Substitutional Lu on the Ca site in Zn4MgCaAs4 [P2/m, #10] (1 out of 4) was studied in PBE (remark: doubtful: it includes the strain energy of another functional's geometry), where its ΔE_sub equals 0.53 eV. In experiments on TiS3 (P21/m), the band gap is 1.07 eV (optical absorption). Within HSE06, TiS3 [P2_1/m, #11] is found to have a calculated E_g of 1.09 eV. Within vdW-DF, AlGa4As5(010) [Cm, #8] (4.1 Å thick layer) is found to have an electron affinity of 3.51 eV. Within PBE, substitutional C on the N site in willemite-II Si3N4 (1 out of 16) is found to have a net spin magnetic moment per cell of 1 μ_B and a maximum spin magnetic moment on a single atom of 0.346 μ_B. Within PBE+D3(BJ), a two-dimensional crystal of tetradymite-type Sb2SeTe2 (2 monolayers) is found to have an electron affinity of 4.34 eV. N substituting for O in rutile TiO2 [P42/mnm] (under -1.2% of biaxial strain in the (001) plane, 1 in 16) was studied in PBEsol (remark: doubtful), where its maximum spin magnetic moment on a single atom equals 0.448 μ_B. Within PBE+D3(BJ), VMoS4 [P-6m2, #187] is found to have a DOS within ~0.4 eV of E_F of 0.292 states/eV per atom, a near-E_F spin polarization of -19.13 % and a maximum spin magnetic moment on a single atom of 0.695 μ_B. Experiment gives InP (F-43m) a band gap of 1.34 eV (298 K). InP was studied in PBEsol, where its calculated widest gap in the density of states around E_F equals 0.591 eV and its calculated energy gap between occupied and unoccupied states equals 0.591 eV. A neutral interstitial O atom in W3GeSi5 [Cm, #8] (supercell size: 27 atoms, reference: pure elements) was studied in PBE, where its energy of formation equals 1.24 eV. A two-dimensional crystal of TiHfSSe3 [Pm, #6] (1L) was studied in PBE (remark: doubtful), where its workfunction equals 5.42 eV. Within PBEsol, Ni substituting for Au (site 2 of 2) in Au3Ag3Sn2 [Amm2] (1 in 12) (remark: doubtful: it includes the strain energy of another functional's geometry) is found to have a ΔE_sub of 0.42 eV. Substitutional Cl on the Te site in ZnCd3Se3Te [P3m1, #156] (1 out of 4) was studied in PBEsol, where its a-axis lattice constant equals 4.301 Å, its c lattice constant equals 14.10 Å, its mean distance between the dopant and its 4 nearest neighbours equals 2.715 Å and its relative change in volume per atom equals 0.238 %. Within optB88-vdW, Zn5MgO6 [P31m, #157] is found to have a V/N of 12.2 Å³ per atom. Within PBEsol, AlGaInAs3 [Imm2, #44] is found to have an a-axis lattice constant of 4.103 Å, a b-axis length of 4.111 Å, a c lattice constant of 17.43 Å, a ρ of 4.927 g/cm3, a mean nearest-neighbour distance of 2.491 Å and a shortest interatomic distance d_min of 2.465 Å. A two-dimensional crystal of PtSn2S3Se3 [Cm, #8] (2 monolayers) was studied in HSE06@PBE (remark: doubtful), where its E_vac − E_VBM equals 6.08 eV. The (11-20) surface of GaAl3As4 [P-3m1] (9.3 Å film) was studied in PBEsol, where its mean nearest-neighbour distance equals 2.462 Å, its slab thickness d between the centres of the outermost atoms equals 9.810 Å and its shortest interatomic distance d_min equals 2.386 Å. Within r²SCAN, IrCoW [Imma, #74] is found to have a DOS within ~0.4 eV of E_F of 0.936 states/eV per atom, a near-E_F spin polarization of -26.27 % and a maximum spin magnetic moment on a single atom of 1.575 μ_B. Within HSEsol, a neutral vacant Ta site in NbTaLiNaO6 [R3, #146] (supercell size: 40 atoms) is found to have a calculated widest gap in the density of states around E_F of 2.720 eV, a calculated energy gap between occupied and unoccupied states of 0.000 eV, a net spin magnetic moment per cell of 5 μ_B and a maximum spin magnetic moment on a single atom of 1.013 μ_B. FeB-type LaSi(010) (4.0 Å thick layer) was studied in r²SCAN, where its calculated lowest direct bandgap equals 0.569 eV. Within r²SCAN+rVV10, the (100) surface of FeB-type HfSi [Pnma] (17.2 Å film) (remark: doubtful: it includes the strain energy of another functional's geometry) is found to have a specific surface energy of 2.83 J/m^2. A neutral vacant Mo site in MoSeTe [P6_3mc, #186] (supercell size: 24 atoms) was studied in LDA (remark: doubtful), where its net spin magnetic moment per cell equals 0.314 μ_B and its maximum spin magnetic moment on a single atom equals 0.066 μ_B. A neutral vacant Si site (site 1 of 3) in WNb3Si8 [Immm, #71] (supercell size: 36 atoms, reference: pure elements) was studied in LDA (remark: doubtful: it includes the strain energy of another functional's geometry), where its energy of formation equals 3.53 eV. Within PBEsol, a neutral vacant Ge site (site 2 of 7) in Sn3Ge7 [Cm, #8] (supercell size: 30 atoms) is found to have an average displacement of first-nearest-neighbor atoms away from the defect site of -0.362 Å and a maximum displacement of a host atom from its unrelaxed position of 0.471 Å. Within PBE, GaIn2AlAs4 [P-42m, #111] is found to have a ρ of 4.911 g/cm3, a mean nearest-neighbour distance of 2.544 Å, an a-axis lattice constant of 5.948 Å, a c lattice constant of 5.983 Å, an avg. distance from Al to its 4 NNs of 2.505 Å and an avg. distance from In to its 4 NNs of 2.653 Å. Within PET-OMat-S (machine-learned potential), a neutral vacant Nb site in AlNb2C MAX phase [P6_3/mmc, #194] (supercell size: 32 atoms, reference: pure elements) is found to have an energy of formation of 3.86 eV. Within PBEsol, SiHfO4(100) [P4/nbm, #125] (5.0 Å thick layer) is found to have a specific surface energy of 0.82 J/m^2. Substitutional P on the Te site in CaTe2 [Pa-3, #205] (1 out of 16) was studied in PBEsol, where its net spin magnetic moment per cell equals 0.999 μ_B and its maximum spin magnetic moment on a single atom equals 0.216 μ_B. A neutral S vacancy in Zn2SSe [P-4m2] (32-atom cell) was studied in B3LYP, where its calculated widest gap in the density of states around E_F equals 2.898 eV and its calculated energy gap between occupied and unoccupied states equals 2.898 eV. Al5PAs3Sb [R3m, #160] was studied in B3LYP, where its calculated widest gap in the density of states around E_F equals 1.738 eV and its calculated energy gap between occupied and unoccupied states equals 1.738 eV. Within PBEsol, Si3Ge3N8 [C2, #5] is found to have an ε(0) of 10.6. Within PBEsol, the (11-20) surface of Ba2CaF6 [P-3m1] (6.3 Å film) is found to have a mean nearest-neighbour distance of 2.419 Å, a slab thickness d between the centres of the outermost atoms of 4.309 Å and a shortest interatomic distance d_min of 2.224 Å. Within r²SCAN, neutral N on the C site in HfTiCN [R-3m, #166] (supercell size: 32 atoms) is found to have a DOS within ~0.4 eV of E_F of 0.302 states/eV per atom.